Computed values

Formula; Symmetry; System; Theory; Remark; Magnetization M [Bohr magnetons per atom]; experimental value
Fe3CoPt3Ni5 intermetallic; Pmmm, No. 47; -; r²SCAN; -; 1.37; -
fct CoPt; -; -; WC; -; 1.10; net moment = 1.2 μB/atom
PtPdNi2 intermetallic; C2/m, No. 12; +2% [100] uniaxial strain, lateral dimensions fixed; PBEsol; -; 0.51; -
NbWCo4 intermetallic; F-43m, No. 216; uniaxially strained by -1.5% along [110]; PBEsol; -; 0.10; -
Cu2FeSnSe4; Fmm2; -1.6% biaxial strain in the (100) plane; PBE; -; 0.00; -
iron platinum boride FePtB; Cm, No. 8; -; r²SCAN; -; 0.91; -
Fe2Co5; I4/mmm; -1.5% biaxial strain in the (001) plane, other dimensions held; LDA; doubtful; 0.28; -
MnFe2Co3 intermetallic; Cmmm, No. 65; -; PBEsol; -; 2.28; -
europium zinc silicide EuZnSi; Immm, No. 71; +0.8% isotropic strain within the (100) plane; PBEsol; -; 2.33; -
silver copper vanadium fluoride AgCuVF6; P42nm, No. 102; -; PBE+U; -; 0.11; -
Heusler MnFe2Al; -; constrained to the VFe2Al lattice; PBE; -; 0.50; unstrained MnFe2Al (Fm-3m): saturation moment per atom = 0.3425 μB (2 K, spontaneous magnetization)
B2 MnRh; -; +2% isotropic strain within the (001) plane; PBE; -; 2.03; -
L10 PtMn; -; -; PBEsol; not the ground state; 2.20; -
TiCu3O4; P2/m; at 1.5 GPa; PBEsol; -; 0.12; -
calcite-type FeBO3; R-3c, No. 167; uniaxially strained by -0.8% along [0001]; r²SCAN; not the ground state; 1.00; -
strontium iron oxide SrFeO2; P4/mmm, No. 123; magnetic ordering: ferromagnetic; WC; -; 0.78; -
cubic perovskite CaRuO3; -; -; PBEsol; -; 0.31; -
erbium phosphide ErP2; P6/mmm, No. 191; -; LAK; -; 0.94; -
lithium titanium iridium boride Li3Ti2Ir3B; R3m, No. 160; -; PBEsol; -; 0.02; -
WReSSe3; P3m1, No. 156; pressurized to 4 GPa; r2SCAN+rVV10; -; 0.10; -
vanadium iron carbide VFeC; P3m1, No. 156; -; PW91; -; 0.40; -
Co2Cu2Al intermetallic; Imm2, No. 44; -; r²SCAN; -; 0.61; -
BiFeTa2O8; Cm; -; PBE+U; -; 0.42; -
manganese vanadium oxide MnVO4; P21/c, No. 14; -; WC; -; 0.67; -
Li3NiB3O7; P-1, No. 2; -; PBE+U; -; 0.14; -
orthorhombic CrAs; -; -; PBEsol; -; 0.00; CrAs (zincblende, F-43m): saturation moment per atom = 1.5 μB (film, 300 K, epitaxial on GaAs(001), field in plane, SQUID magnetometry)
quadruple perovskite CaCu3Ru4O12; -; -; PBE; -; 0.19; -
ruthenium palladium cobalt silicide RuPd2Co3Si3; Amm2, No. 38; -; r²SCAN; -; 0.42; -
ruthenium hydride RuH3; R-3c, No. 167; pressurized to 12 GPa; r²SCAN; -; 0.00; -
GdGa intermetallic; Cmcm, No. 63; +1% isotropic strain within the (001) plane; PBEsol; -; 3.74; -
MnFeP2Te6; -; atomically thin sheet; r²SCAN; -; 0.50; -
ordered VSe1.5Te0.5; -; atomically thin sheet, under an in-plane biaxial strain of -1.2%; PBE; -; 0.33; -